First-principles data

- Cd₂ZnCl₆ [P3̄m1]: r2SCAN+D3(BJ) cell length a 3.725 Å, cell length c 17.51 Å
- TaSTe [P6̄m2]: PBE+D3(BJ) cell length a 3.374 Å, cell length c 13.06 Å
- ordered ZrSe₁.₅S₀.₅ [Cm]: PBE+D3(BJ) cell length a 13.54 Å, unit cell dimension b 3.709 Å, cell length c 6.412 Å, density 5.287 g/cm3, mean distance to the closest neighbouring atom 2.614 Å, angle between the a and c axes of the conventional cell 118.3 degrees
- TlSe-type TlInTe₂: LDA cell length a 8.260 Å, cell length c 7.021 Å, density 7.966 g/cm3, mean distance to the closest neighbouring atom 2.969 Å, shortest nearest-neighbor distance 2.796 Å; vs measured: a = 8.48, c = 7.189 Å (tetragonal TlSe-type (B37), powder, X-ray diffraction)
- hexagonal diamond Si [P63/mmc]: PBEsol cell length a 3.826 Å, cell length c 6.327 Å, density 2.325 g/cm3, mean distance to the closest neighbouring atom 2.349 Å, smallest separation between two non-hydrogen atoms 2.349 Å; vs measured: a = 3.8, c = 6.28 Å (Si(IV), hexagonal hP4, 293 K, metastable phase); Si (Fd-3m): density = 2.34 g/cm³ (approximate)
- tetragonal PbTiO₃, Ga_Pb, with 25% gallium: PBEsol cell length a 3.818 Å, cell length c 4.427 Å, average distance from the dopant site to its 8 nearest neighbors 2.552 Å, ΔV_atom/V_atom 2.594 %
- Ta₂NbGe₆ [C222]: PBE cell length a 5.004 Å, unit cell dimension b 8.666 Å, cell length c 6.806 Å, density 10.02 g/cm3, mean distance to the closest neighbouring atom 2.683 Å, shortest nearest-neighbor distance 2.678 Å
- Pb₃S₂Se [I4/mmm], As_S, 1/10 substitution: r2SCAN cell length a 4.277 Å, cell length c 18.08 Å, average distance from the dopant site to its 6 nearest neighbors 2.978 Å, ΔV_atom/V_atom -0.210 %
- Ga₅InN₆ [P3m1], Si_Ga (site 1 of 5), 1/15 substitution: r2SCAN cell length a 3.224 Å, cell length c 15.99 Å, average distance from the dopant site to its 4 nearest neighbors 1.789 Å, ΔV_atom/V_atom -0.393 %
- ordered Cs₀.₇₅Rb₀.₂₅Cl [Cmmm]: PBE cell length a 8.301 Å, unit cell dimension b 16.59 Å, cell length c 4.147 Å
- ordered In₀.₄Al₀.₆P₀.₈As₀.₂ [Imm2]: PBEsol cell length a 4.011 Å, unit cell dimension b 20.02 Å, cell length c 5.661 Å
- InAl₆ [C2/m]: PBEsol cell length a 9.475 Å, unit cell dimension b 2.925 Å, cell length c 8.936 Å, density 3.723 g/cm3, mean distance to the closest neighbouring atom 2.847 Å, angle between the a and c axes of the conventional cell 94.68 degrees
- ordered ZnS₀.₇₅Se₀.₂₅ [Pm]: PBE cell length a 6.393 Å, unit cell dimension b 3.897 Å, cell length c 6.750 Å, angle between the a and c axes of the conventional cell 90.02 degrees
- Mn₂IrAu [P4/mmm]: PBEsol (remark: not the ground state) cell length a 2.797 Å, cell length c 7.318 Å, density 14.48 g/cm3, mean distance to the closest neighbouring atom 2.651 Å, shortest nearest-neighbor distance 2.607 Å
- CoNi₃Si₈ [Pmmm]: LDA cell length a 3.767 Å, unit cell dimension b 5.327 Å, cell length c 7.531 Å
- ordered Ga₀.₇₅Al₀.₂₅Sb [R3m]: r2SCAN cell length a 4.349 Å, cell length c 42.54 Å
- Zr₈C₃N₅ [Cm], Si_C (site 2 of 3), 1/9 substitution: PBEsol cell length a 10.85 Å, unit cell dimension b 3.274 Å, cell length c 11.34 Å, average distance from the dopant site to its 6 nearest neighbors 2.463 Å, ΔV_atom/V_atom 1.981 %
- GaAl₂N₃ [P6₃mc], O_N (next to 1 Al and 3 Ga), with 4.17% oxygen: PBE cell length a 3.163 Å, cell length c 15.37 Å, average distance from the dopant site to its 4 nearest neighbors 1.998 Å, ΔV_atom/V_atom 0.809 %
- wulfenite (PbMoO₄) [I4₁/a], W_Mo, 1/4 substitution: r2SCAN cell length a 5.462 Å, cell length c 12.06 Å, average distance from the dopant site to its 4 nearest neighbors 1.787 Å, ΔV_atom/V_atom 0.191 %
- W [Im-3m], Nb substituting for W, 1 in 32: PBE cell length a 3.187 Å, average distance from the dopant site to its 8 nearest neighbors 2.773 Å, ΔV_atom/V_atom 0.322 %
- Ru3PtO8 [Cmmm], N substituting for O (site 2 of 3), 6.25% N: PBEsol cell length a 6.336 Å, unit cell dimension b 6.362 Å, cell length c 6.216 Å, average distance from the dopant site to its 3 nearest neighbors 1.907 Å, ΔV_atom/V_atom 0.138 %
- alpha-PbO2-type GeO₂: PBE cell length a 4.369 Å, unit cell dimension b 5.402 Å, cell length c 4.835 Å, density 6.090 g/cm3, mean distance to the closest neighbouring atom 1.896 Å, shortest nearest-neighbor distance 1.896 Å; vs measured: GeO2 (tetragonal, P42/mnm): density = 6.24 g/cm³
- MgW [Cmmm], Cd_Mg, 1-in-18 doping, with -1% equibiaxial strain parallel to (010): PBEsol cell length a 3.321 Å, unit cell dimension b 4.259 Å, cell length c 4.651 Å, average distance from the dopant site to its 14 nearest neighbors 2.971 Å, ΔV_atom/V_atom 0.077 %
- InN: PBE cell length a 3.583 Å, cell length c 5.791 Å, density 6.647 g/cm3, mean distance to the closest neighbouring atom 2.184 Å, average distance from In to its 4 nearest neighbors 2.187 Å; vs measured: a = 3.548 Å (wurtzite, 298 K), density = 6.81 g/cm³ (298 K)